Computed values

Formula, Space group, Case, Theory, Remark, Calculated E_g [eV], experimental value
bismuth trisulfide (Bi2S3), -, ultrathin sheet, HSE06@PBE, -, 1.68, -
ordered Zr0.5Ti0.5O2, "I-4m2, #119", -, PBE0, -, 4.43, "Zr0.5Ti0.5O2 (alloy, Pbcn): band gap = 3.65 eV (diffuse reflectance at room temperature)"
ordered Hf0.5Zr0.5STe0.5Se0.5, "Pm, #6", biaxially strained by -3.6% in the (001) plane, HSE06, -, 0.00, -
Pb2HfSnO6, "P4/mmm, #123", -, PBEsol, -, 2.38, -
YAl2GaN4, "Cmmm, #65", biaxially strained by +3% in the (010) plane, PBE, -, 1.59, -
t-zirconium oxide, -, biaxially strained by -1% in the (001) plane, GW (G0W0@PBE), -, 5.58, "unstrained ZrO2 (tetragonal, P42/nmc): band gap = 5.8 eV"
Li2CdSiO4, C2221, -, PBEsol, -, 2.78, -
MoTe4Br, "P-1, #2", -, PBE0@PBE, -, 1.85, -
In2AlP2Sb, "P3m1, #156", -, HSEsol, -, 0.00, -
LaYNb2O8, P2, -, HSE06@PBE, -, 5.38, -
zinc-blende aluminum antimonide, -, -, GW (G0W0@LDA), -, 1.57, band gap = 1.65 eV (zincblende)
ordered Cd0.5Zn0.5Se0.5Te0.5, "R3m, #160", -, HSE06@PBE, -, 1.39, -
Ti2NbMoS8, "C2/m, #12", biaxially strained by -0.5% in the (100) plane, PBE, -, 0.00, -
ordered Sn1.5Ge0.5SiN4, "Imm2, #44", -, mBJ, -, 1.91, -
chalcopyrite silver gallium diselenide, -, -, revPBE+D3(BJ), -, 0.35, band gap = 1.7 eV (optical absorption edge)
zinc-blende gallium(III) nitride, -, -, GW (G0W0@PBE), -, 2.63, "band gap = 3.3 eV (zincblende, 0 K)"
ordered Cs0.8K0.2F, "C2/m, #12", -, HSE06@PBE, -, 7.32, -
ordered InP0.5As0.5, "Pmm2, #25", biaxially strained by +1.5% in the (001) plane, PBE+D3(BJ), doubtful: the gap is so narrow that the bands may be crossed or inverted, 0.13, -
zirconium molybdate (ZrMo2O8), "P-3m1, #164", -, r2SCAN, -, 3.54, -
Au3CuSn4, Pmma, +1% uniaxial strain along [001], revPBE, -, 0.00, -
Cd2ZnS2Se, "Imm2, #44", -, HSE06@PBE, -, 1.75, -
ordered Mg0.75Zn0.25O, "Pm-3m, #221", -, HSE06@PBE, -, 4.21, -
ordered GaTe0.25Se0.25S0.5, "P3m1, #156", biaxially strained by -3% in the (0001) plane, PBE0, -, 1.41, -
Ni2Al, "P-3m1, #164", biaxially strained by +2% in the (11-20) plane, revTPSS, -, 0.00, -